DFT results

tetragonal CoCu2SiS4 (space group I-42m)
functional: DFT-r2SCAN
net spin moment: 0.00 μB/atom

monoclinic TaBiO4 (space group C2/c)
functional: DFT-PBEsol
formation energy per atom: -2.27 eV per atom

monoclinic GeOsSe (space group P2_1/c), element: Ge
functional: r²SCAN+rVV10, harmonic
lowest optical phonon frequency ω_opt(Γ) in r2SCAN (< 0 if imaginary): 80 cm-1
highest zone-centre mode frequency from r²SCAN, neglecting LO–TO splitting: 313 cm-1
lowest r2SCAN phonon frequency at zone-boundary points q = G/2 (negative if imaginary): 74 cm-1
most negative vibrational frequency with the r2SCAN meta-GGA (0 if all frequencies are real): 0 cm-1
ω_max (r2SCAN): 313 cm-1
mean phonon wavenumber at the r²SCAN level: 190 cm-1

ThPa3Co4Sn4 (space group C2), no spin
functional: DFT-r2SCAN
cell volume per atom: 22.0 A^3/atom

SrAl2TiO6 (space group Cmcm)
functional: DFT-r2SCAN
cell volume per atom: 12.6 A^3/atom

Sr2LaNbO6 (space group R3)
functional: DFT-r2SCAN
mass per unit volume: 5.44 g/cc
cohesive energy per atom: 6.38 eV per atom

trigonal Zr2Cd5S4Cl10 (space group P-3m1)
functional: a calculation of effective masses (r²SCAN on HSE06+D3's structure, without spin-orbit coupling)
remark: or more
effective electron mass m_n* in the direction of largest mass: 50 m_0
hole effective mass in the heaviest direction: 50 m_0

tetragonal Li4Zn2C3N4 (space group I-4m2)
functional: DFT-r2SCAN
mass per unit volume: 2.72 g/cc
E_compound − E_competing phases: 203 meV/atom
cohesive energy per atom: 4.33 eV per atom

tetragonal PdRb2Cl4 (space group P4/mmm)
functional: DFT-HSE06
calculated bandgap: 3.24 eV

monoclinic Cu3Ac2NaO6 (space group C2/m)
functional: r²SCAN+rVV10
formation energy per atom: -2.05 eV per atom

orthorhombic BiIBrCl (space group Pnma)
functional: r²SCAN+D4, averaged at 300 K
avg. m_h*: 1.78 m_0

rocksalt SnTe
functional: DFT-r2SCAN
formation energy per atom: -0.27 eV per atom
lab value: formation enthalpy -61.3 kJ/mol (298 K)

Nb3N4 (space group I-4m2)
functional: DFT-r2SCAN
ρ(300 K): 150.2 μΩ cm

β-Nb2C
functional: DFT-r2SCAN
cell volume per atom: 14.1 A^3/atom

tetragonal Ni2YbSrN2 (space group P-4m2)
functional: DFT-r2SCAN
formation energy per atom: -0.82 eV per atom

cubic perovskite TaRbO3
functional: DFT-HSE06
net spin moment: 0.00 μB/atom

Li2Ni2MnO5 (space group C2/m)
functional: r²SCAN+U
net spin moment: 0.00 μB/atom

inverse perovskite Ba3GeO (space group Pnma), temperature: 300
functional: Boltzmann equation in PET-MAD, on a structure that the potential relaxed and DFT didn't
directionally averaged lattice contribution to the thermal conductivity at 300 K (MLFF + BTE): 1.11 W/(m K)
lattice thermal conductivity along the most conductive direction at 300 K from the Boltzmann transport equation with a machine-learned potential: 1.24 W/(m K)
lattice thermal conductivity along the least conductive direction at 300 K (BTE, machine-learned potential): 1.02 W/(m K)
anisotropy factor κ_lat(max)/κ_lat(min) at T = 300 K from the BTE with MLIP force constants: 1.22
mean phonon thermal conductivity κ_ph at 300 K for isotopically pure material (Boltzmann transport, machine-learned force field): 1.11 W/(m K)
average phonon linewidth as a percentage of frequency at 300 K from a BTE calculation with a machine learning potential (MLP): 5.6 %
lab value: thermal conductivity 0.77 W/(m K) (polycrystal, 80.4% dense, 300 K, less the electrons' part, laser flash)

trigonal CdCaSbBr (space group P-3m1)
functional: HSE06+D3
calculated smallest valence-to-conduction band separation at the same k-point: 1.70 eV
mass per unit volume: 5.06 g/cc
E_compound − E_competing phases: 36 meV/atom

monoclinic HfCdTl2Se4 (space group C2/c)
functional: r²SCAN+rVV10
calculated bandgap: 0.57 eV

hexagonal CaNaSb (space group P-62m)
functional: r²SCAN+rVV10
mass per unit volume: 3.59 g/cc
E_compound − E_competing phases: -30 meV/atom
cohesive energy per atom: 3.00 eV per atom

orthorhombic PtSrLi (space group Pnma)
functional: r²SCAN, for the best-conducting or the mean polarisation
remark: above a zero of ε1 at 1.55 eV that is too damped to count
lowest plasmon resonance energy (max-conductivity or avg. polarization): 8.17 eV

NaCaHg2 (space group Fm-3m)
functional: phonons alone in r²SCAN, at 300 K
electron MFP at 300 K from r²SCAN: 4.9 nm

Bi4AlB11S24 (space group P1)
functional: r²SCAN+rVV10
cell volume per atom: 21.9 A^3/atom